Computed values

PBEsol run on GaInO3 II(10-10), thickness t = 5.8 Å finished: ionization potential (IP) = 6.38 eV
PET-OMat-S+D3(BJ) (machine-learned potential) run on rhombohedral ordered Cd0.5Zn0.5Se(11-20) (#160), thickness t = 4.2 Å finished: surface energy per unit area = 0.40 J/m^2
PBE+D3(BJ) run on trigonal HfSSe (#156), ultrathin sheet, 3-layer slab finished: ⟨dNN⟩ = 2.586 Å, thickness between the outermost atoms = 15.08 Å, mean interlayer spacing ⟨d⟩ = 6.019 Å
LDA run on monoclinic GeMgO3(100) (#12), thickness t = 16.0 Å finished: E_vac − E_CBM = 4.85 eV
LDA run on monoclinic ordered SnS0.5Se1.5 (#6), ultrathin sheet, number of layers: 1 (remark: doubtful) finished: E_vac − E_CBM = 5.59 eV
PBE run on tetragonal ordered Hf0.5Zr0.5N(110) (#123), thickness t = 9.1 Å finished: vacuum work function = 2.17 eV
optB88-vdW run on Al2CaSi2, (11-20) slab, thickness ~8 Å, Mg replacing the outermost Ca atoms finished: E_vac − E_CBM = 4.38 eV
PET-OMat-S (machine-learned potential) run on cubic ordered BeTe0.25Se0.75 (#215), neutral Be interstitial (Be_i), 32-atom simulation cell, with respect to the elemental phases finished: E_form = 3.84 eV
r²SCAN+D3(BJ) run on rhombohedral AlInPSb (#160) finished: calculated energy band gap = 0.51 eV
revPBE run on MoSe2Te2Ti, ultrathin sheet finished: E_vac − E_CBM = 4.85 eV
PBE run on Fe3Ge, (111) slab, thickness ~8 Å, Os replacing the outermost Fe atoms finished: electronic density of states near the Fermi level (within about 0.2 eV) = 1.132 states/eV per atom, spin polarization ratio near the Fermi energy = -23.65 %, maximum local spin moment = 2.176 μ_B
r2SCAN run on corundum (Al2O3), neutral Al vacancy defect (v_Al), 40-site supercell finished: net spin magnetic moment per cell = 3 μ_B, maximum local spin moment = 0.533 μ_B
PBE+D3(BJ) run on rhombohedral ordered In0.5Ga0.5N (#160), neutral N vacancy defect (v_N) (next to 3 Ga and 1 In), 28-site supercell finished: calculated largest energy gap near the Fermi level = 1.463 eV, calculated energy gap between occupied and unoccupied states = 0.000 eV; vs measured: In0.5Ga0.5N (alloy, wurtzite, P63mc): band gap = 1.75 eV (film, 295 K, optical absorption)
HSE06@PBE run on orthorhombic AlIn2N3(100) (#36), thickness t = 15.4 Å finished: calculated minimum direct band gap = 1.778 eV
r2SCAN run on α-CdO4S(100) (#31), thickness t = 9.8 Å finished: calculated energy band gap = 3.58 eV
revPBE run on cubic Pt (#225), neutral H in an interstitial position (H_i), 27-site supercell finished: electronic density of states near the Fermi level (within about 0.4 eV) = 1.388 states/eV per atom